Crystal; Symmetry; Case; Functional; Remark; Cell volume per atom [Å³ per atom]; experiment
ThCr2Si2-type LaCo2Si2; I4/mmm, no. 139; -; PBE; -; 16.1; volume 16.27 Å³/atom (diffraction)
RuCoPdSi6 (ruthenium cobalt palladium silicide); I4mm, no. 107; -; PBE; -; 14.7; -
Li2O; Fm-3m; at 6 GPa; PBE; -; 8.0; Li2O (Fm-3m) at ambient pressure: volume 8.22 Å³/atom (diffraction)
Ca2CoWS6; Fm-3m; at 8 GPa; PBE; -; 18.5; -
In2Al2AsPSb2; Pmm2, no. 25; -; PBE; -; 28.8; -
Hf-Pd compound Hf2Pd; I4/mmm, no. 139; -; PBE; -; 19.5; volume 19.48 Å³/atom (diffraction)
Na2PtH4 (sodium platinum hydride); I4/mmm, no. 139; -; PET-OMAD-S (machine-learned potential); -; 12.8; volume 13.49 Å³/atom (diffraction)
InMnF4 (indium manganese fluoride); P-43m, no. 215; -; PBEsol; not the ground state; 17.9; -
fcc copper; -; pressure: 1.5 GPa; LAK; -; 12.0; Cu (Fm-3m) at ambient pressure: volume 11.81 Å³/atom (diffraction)
hexagonal-diamond Ge; P63/mmc; +2.4% biaxial strain in the (0001) plane; LAK; -; 25.4; unstrained Ge (Fd-3m): volume 22.63 Å³/atom (diffraction)
Ti-Ag-Al compound TiAgAl; P3m1, no. 156; -; r2SCAN; -; 16.6; -
CoNi2Si6 (cobalt nickel silicide); Immm, no. 71; under biaxial strain of -1.5% in the (001) plane; r2SCAN; -; 12.5; -
SnGe5 (tin germanide); P21, no. 4; -; PET-MAD-S 1.6 (machine-learned potential); -; 22.5; -
SO2; P43212; -; PBEsol; doubtful; 19.9; SO2 (Aea2): volume 18.45 Å³/atom (143 K, diffraction)
Gd2S2Se; Pnma, no. 62; -; PBE+U; -; 23.7; -
Ba2ZrPbO6 (barium zirconium lead oxide); Fm-3m, no. 225; under biaxial strain of -1% in the (001) plane; PBE; -; 15.5; -
open-framework silicon (Si24); -; under biaxial strain of -2.25% in the (001) plane; spline MEAM (force field); -; 20.6; unstrained Si (Fd-3m): volume 20.02 Å³/atom (diffraction)
InAuPdSb (indium gold palladium antimonide); F-43m, no. 216; -; PBE; -; 21.1; -
Ni3S2; R32; +1.2% biaxial strain in the (11-20) plane; LDA; -; 12.6; unstrained Ni3S2 (R32): volume 13.60 Å³/atom (diffraction)
Ag6GaSb (silver gallium antimonide); Pmm2, no. 25; uniaxial strain ε = -0.75% along [100]; SevenNet-l3i5 (machine-learned potential); -; 18.9; -
HfTaV2S8 (hafnium tantalum vanadium sulfide); P2/m, no. 10; -; LDA; -; 17.5; -
CuSe; Fm-3m; -; PBEsol; -; 16.1; CuSe (P63/mmc): volume 19.31 Å³/atom (diffraction)
CuAu-ordered InGaSb2; -; uniaxial strain ε = -2.4% along [100]; PBEsol; -; 31.2; -
GeS2; P42/nmc; -; vdW-DF-cx; -; 21.8; GeS2 (I-42d): volume 22.88 Å³/atom (diffraction)
Ca6CoPdTi2O12; R32, no. 155; -; PBEsol; doubtful: a missing or small moment may come from starting with too little spin, or none; 11.9; -
YGa2N3; P-3m1; -; PBEsol; -; 11.0; -
InGaS2 (indium gallium sulfide); R3m, no. 160; -; PBE+D3; -; 24.1; -
B2 NiMn; -; -; PBEsol; -; 11.8; volume 13.23 Å³/atom (diffraction)
NiC3N4; I-42m, no. 121; pressure: 4 GPa; PET-OMat-S (machine-learned potential); -; 6.5; -
LuAgPF; R3m, no. 160; pressure: 8 GPa; PBE+D3(BJ); -; 15.2; -
Ni-Au-Sn compound Ni2AuSn; Cmcm, no. 63; under biaxial strain of -2.4% in the (001) plane; PBEsol; -; 13.9; -
TiVGe2Si2; F222, no. 22; -; AM05; -; 14.0; -